* ordered In0.25Al0.75Sb [#121], ε_biax = +2% in the (100) plane: r2SCAN meta-GGA (remark: doubtful) average high-frequency dielectric constant 11.38, directionally averaged long-wavelength refractive index 3.373
* ClN3Pb [#11], +1.6% uniaxial deformation along [001]: SG4 average high-frequency dielectric constant 5.266, directionally averaged long-wavelength refractive index 2.295
* Cs2KNaOI2 [Immm]: N12 average high-frequency dielectric constant 3.104, directionally averaged long-wavelength refractive index 1.762
* Al2S3SeZn [#8]: r²SCAN+D3(BJ) average high-frequency dielectric constant 5.008, directionally averaged long-wavelength refractive index 2.238
* Ga2STe2 [#9]: GGA-PBEsol average high-frequency dielectric constant 8.087, directionally averaged long-wavelength refractive index 2.844
* CaMg2Se3 [#71]: r2SCAN meta-GGA average high-frequency dielectric constant 5.594, directionally averaged long-wavelength refractive index 2.365
* AsCu3K2PRb [#160]: DFT-LDA (remark: doubtful) average high-frequency dielectric constant 8.437, directionally averaged long-wavelength refractive index 2.905
* α-PbO2-type O2Sn, ε_biax = +0.8% in the (001) plane: GGA-PBEsol (remark: doubtful) average high-frequency dielectric constant 4.894, directionally averaged long-wavelength refractive index 2.212; vs expt.: unstrained O2Sn (P42/mnm): electronic permittivity 4.05 (average over crystal directions); unstrained O2Sn (tetragonal, P42/mnm): refractive index 1.997 (293 K)
* CsLi2Mg2O4Rb [#8]: r²SCAN+D3(BJ)-ATM average high-frequency dielectric constant 3.078, directionally averaged long-wavelength refractive index 1.754
* CdS2Se2Zn3 [#38]: GGA-PBEsol (remark: doubtful) average high-frequency dielectric constant 6.881, directionally averaged long-wavelength refractive index 2.623
* AgBrI5Na2Y [#1]: r2SCAN meta-GGA average high-frequency dielectric constant 3.566, directionally averaged long-wavelength refractive index 1.888
* BiBr2Ca4P [#10]: GGA-PBEsol (remark: doubtful: two programs disagree under PBEsol) average high-frequency dielectric constant 7.101, directionally averaged long-wavelength refractive index 2.665
* CsRb3Sr2Ca2As4 [Fmm2]: GGA-PBEsol (remark: doubtful) average high-frequency dielectric constant 6.159, directionally averaged long-wavelength refractive index 2.482
* AuBiNaRb [#40]: r²SCAN+D3(BJ)-ATM (remark: doubtful) average high-frequency dielectric constant 9.634, directionally averaged long-wavelength refractive index 3.104
* CdPb3Se4 [#12]: GGA-PBEsol (remark: doubtful) average high-frequency dielectric constant 19.38, directionally averaged long-wavelength refractive index 4.402
* orthorhombic InO4V: r²SCAN+D3(BJ)-ATM average high-frequency dielectric constant 3.876, directionally averaged long-wavelength refractive index 1.969